Simulation summary

We ran r2SCAN on interstitial O in Hf3ZrN2 [C2/m] and found that its binding energy of a single interstitial O atom is 5.41 eV, its ΔV on adding one O atom is -1.4 Å^3 and its change in the cell's net magnetic moment due to a single oxygen interstitial is 0.00 μ_B.

We ran vdW-DF3-opt2 on AsTeSe2 [P1] and found that its magnetization M is 0.0 μB/atom.

We ran the study of doping limits (r2SCAN, against HSE06's band edges) on PdSeO4 [C2/c] and found that its n-type dopability limit below the conduction-band minimum (CBM) is 1.03 eV.

We ran HSE06 on BaCaTi2O6 [I4mm] and found that its computed direct gap E_g^dir is 3.59 eV.

We ran r2SCAN on Mn9Co8NiAl18 [C2/m] and found that its shear modulus of elasticity is 94 GPa and its modulus of elasticity in tension is 221 GPa.

We ran r2SCAN+rVV10 on the point defect V_{Te}^{0} in K2AgTaTe4 [Fddd] (Te-rich) and found that its defect formation enthalpy ΔH_f is 2.7 eV.

We ran r2SCAN+rVV10 on Bi5S7 [C2/m] and found that its theoretical density is 6.84 g/cc, its E_hull (compound itself excluded from the hull) is 69 meV atom⁻¹, its E_coh is 3.23 eV/atom and its density of states at the Fermi level is 0.31 per eV per atom.

When W3O8 [Pbam] is calculated with r2SCAN+U+rVV10, the V/N is 13 Å³/atom.

We ran r2SCAN+rVV10 on CuCdVO4 [Cmcm] and found that its theoretical density is 5.61 g/cc, its E_hull (compound itself excluded from the hull) is 25 meV atom⁻¹ and its E_coh is 4.93 eV/atom.

When Fe6Ga [C2/m] is calculated with r2SCAN, the compression modulus is 163 GPa.

We ran r2SCAN on a (101)-oriented surface of Ag2CdSiSeS3 [P1] and found that its surface energy γ is 0.4 J/m2.

We ran HSEsol on geikielite (MgTiO3) and found that its magnetization M is 0.0 μB/atom.

We ran PBEsol on Cu3Au-type La3In and found that its theoretical density is 7.21 g/cc, its E_hull (compound itself excluded from the hull) is -26 meV atom⁻¹ and its density of states at the Fermi level is 1.50 per eV per atom.

When Ce2Ni3Ru3B4 [P6/mmm] is calculated with r2SCAN, the V/N is 12 Å³/atom.

We ran r2SCAN+rVV10 on stannite-type Cu2MgSnSe4 (elements: metals) and found that its lowest energy change on exchanging the positions of two dissimilar atoms is 0.17 eV.

Measurements on BaSb2O6 (P-31m) find a volume of 15.59 Å³/atom (294 K, diffraction). When BaSb2O6 [P-31m] is calculated with r2SCAN, the V/N is 16 Å³/atom.

When a (105)-oriented surface of YZr4N5 [Immm] is calculated with r2SCAN, the vacuum work function is 1.9 eV.

When Ta5VC6 [C2/m] is calculated with PBEsol, the V/N is 11 Å³/atom.

When NaBi3O4I2 [Amm2] is calculated with r2SCAN, the position of the hole polaron level relative to the valence band edge is 0.77 eV and the stabilisation energy of the self-trapped hole relative to the delocalised hole is 0.14 eV.

We ran r2SCAN on a (10-1)-oriented surface of BaP2 [P21/c] and found that its surface energy γ is 0.6 J/m2.

We ran HSE06 on PbNiF4 [P21/c] and found that its computed direct gap E_g^dir is 5.54 eV and its computed E_g (with SOC) is 5.32 eV.

We ran r2SCAN on ScMg2Pt [Fm-3m] and found that its computed E_g is 0.0 eV.

When a (112)-oriented surface of Ta4ZnB [P4/mcc] is calculated with PBEsol, the vacuum work function is 4.0 eV.

When Cd2SeS [P-4m2] is calculated with r2SCAN, the ΔE_f is -0.8 eV/atom.